Simulation summary

We ran hybrid DFT (HSE06) on CuRb4CsSb2 (space group R-3m) ([0001], [1-100] shear strain component = +1.5%) and found that its calculated lowest direct band-gap energy E_dir is 1.630 eV, its strain energy per atom is -0.676 meV/atom and its shearing stress is 0.022 GPa.

When rocksalt BaO ([001], [110] shear strain component = +1.5%) is calculated with hybrid DFT (HSE06), the calculated lowest direct band-gap energy E_dir is 3.325 eV, the strain energy per atom is 0.414 meV/atom and the shearing stress is 0.554 GPa. As measured, unstrained BaO (NaCl type, Fm-3m) has a smallest direct gap of 3.98 eV (single crystal, 2 K, direct gap at X point).

When Zn3MgSTe3 (space group Amm2) (-1% [100] uniaxial strain) is calculated with evGW0@r²SCAN, the calculated lowest direct band-gap energy E_dir is 1.764 eV.

We ran DD-r²SCANH on Ti2Sc2O7 (space group Fd-3m) and found that its calculated lowest direct band-gap energy E_dir is 4.263 eV.

We ran r²SCAN50 on CaNaP (space group F-43m) and found that its calculated lowest direct band-gap energy E_dir is 4.944 eV and its median ħω of optical transitions is 7.270 eV.

When BiNaS2 (space group I4_1/amd) (+1% [110] uniaxial strain) is calculated with HSE06@PBE, the calculated lowest direct band-gap energy E_dir is 1.241 eV. Experiment gives BiNaS2 (alloy, Fm-3m) a band gap of 1.4 eV (nanostructure, optical absorption).

We ran r²SCAN+D3(BJ) on C10H6F2N4 (space group P-1) (remark: doubtful: the cell isn't fully relaxed) and found that its calculated lowest direct band-gap energy E_dir is 1.741 eV.

We ran HISS on cubic PbBaO3 (space group Pm-3m) (remark: doubtful) and found that its calculated lowest direct band-gap energy E_dir is 1.491 eV.

When Pb3Te2Br2 (space group C2/m) is calculated with hybrid DFT (HSE06), the calculated lowest direct band-gap energy E_dir is 1.556 eV.

We ran hybrid DFT (HSE06) on Na3BrI2 (space group Imm2) and found that its calculated lowest direct band-gap energy E_dir is 4.715 eV.

When Pb8Se5STe2 (space group F222) is calculated with r²SCAN0, the calculated lowest direct band-gap energy E_dir is 1.470 eV.

When Cu2MgSiSSe3 (space group Cm) (under biaxial strain of +1.6% in the (001) plane, other dimensions fixed) is calculated with hybrid DFT (HSE06), the calculated lowest direct band-gap energy E_dir is 2.080 eV, the directionally averaged hole effective mass (harmonic mean) is 0.510 m0, the strain energy per atom is 4.882 meV/atom and the average in-plane stress (tensile positive) is 2.200 GPa.

When SnAg2BaSe3Te (space group P1) is calculated with MS-B86bl, the calculated lowest direct band-gap energy E_dir is 0.508 eV.

When C4H3As3 (space group Pc) is calculated with rVV10, the calculated lowest direct band-gap energy E_dir is 1.755 eV.

We ran r²SCAN0 on CdRbCl2Br (space group P4/mmm) (ε = +2% along [001], all other strain components zero) and found that its calculated lowest direct band-gap energy E_dir is 4.379 eV, its strain energy per atom is 1.705 meV/atom and its longitudinal stress in uniaxial tension (+) or compression (−) is 1.078 GPa.

We ran DFT (r2SCAN) on Ba2Ge2AsP3 (space group C2) (-0.8% uniaxial strain along [001]) and found that its calculated lowest direct band-gap energy E_dir is 1.068 eV.

We ran PBEsol+D3(BJ) on KLaSSe (space group R3m) and found that its calculated lowest direct band-gap energy E_dir is 2.455 eV.

When C8H20Cl4Se2Sn (space group P21/c) is calculated with HSE06+D3(BJ), the calculated lowest direct band-gap energy E_dir is 3.715 eV and the directionally averaged hole effective mass (harmonic mean) is 3.009 m0.

We ran hybrid DFT (HSE06) on ZrSrSe3 (space group Pnma) (ε = +1% along [001], all other strain components zero) and found that its calculated lowest direct band-gap energy E_dir is 0.925 eV.

We ran DFT (r2SCAN) on BiFeTe (space group P2_1/c) (keeping the FeSbTe lattice) and found that its calculated lowest direct band-gap energy E_dir is 0.571 eV.

We ran DFT (PBEsol) on β-Be3N2 (under biaxial strain of +3% in the (0001) plane, other dimensions fixed) and found that its calculated lowest direct band-gap energy E_dir is 4.390 eV. When Be3N2 (Ia-3) is measured, the band gap is 3.8 eV (film, ellipsometry).

When Cu2Ba2Te2Se (space group C2/m) is calculated with sX-LDA, the calculated lowest direct band-gap energy E_dir is 1.844 eV.

We ran hybrid DFT (HSE06) on Sn2SrSe3 (space group Immm) (+1.2% [010] uniaxial strain) and found that its calculated lowest direct band-gap energy E_dir is 1.215 eV, its strain energy per atom is 1.219 meV/atom and its longitudinal stress in uniaxial tension (+) or compression (−) is 1.328 GPa.

We ran evGW0@r²SCAN on ZnSiP2 (space group Aem2) and found that its calculated lowest direct band-gap energy E_dir is 1.005 eV. Experimentally, ZnSiP2 (I-42d) has a smallest direct gap of 3.03 eV (80 K, thermoreflection).

We ran TPSS on InCs2Cl5 (space group P4/mmm) (ε = +1% along [100], all other strain components zero) and found that its calculated lowest direct band-gap energy E_dir is 3.364 eV.

We ran HSEsol on TaRbBr6 (space group R-3m) and found that its calculated lowest direct band-gap energy E_dir is 3.059 eV and its directionally averaged hole effective mass (harmonic mean) is 1.751 m0.

We ran DFT-LDA on Ti3ZnLi2O8 (space group P2_13) and found that its calculated lowest direct band-gap energy E_dir is 3.125 eV.

When B6NP5 (space group Pmm2) is calculated with DFT-LDA, the calculated lowest direct band-gap energy E_dir is 0.828 eV.

We ran HSE06+D3 on N (space group Immm) (pressurized to 1.5 GPa) and found that its calculated lowest direct band-gap energy E_dir is 9.465 eV and its median ħω of optical transitions is 13.64 eV. Experiment gives N2 (Pa-3) an optical gap of 8.5 eV (film, 6 K, VUV absorption).

When Ge6Si5C3 (space group Cm) is calculated with hybrid DFT (HSE06) (remark: doubtful), the calculated lowest direct band-gap energy E_dir is 0.244 eV.

We ran r²SCAN-L on Ba2I3Br (space group P-3m1) and found that its calculated lowest direct band-gap energy E_dir is 2.851 eV.

When C7H6P2 (space group P2_1) is calculated with HSE06+D3, the calculated lowest direct band-gap energy E_dir is 3.245 eV.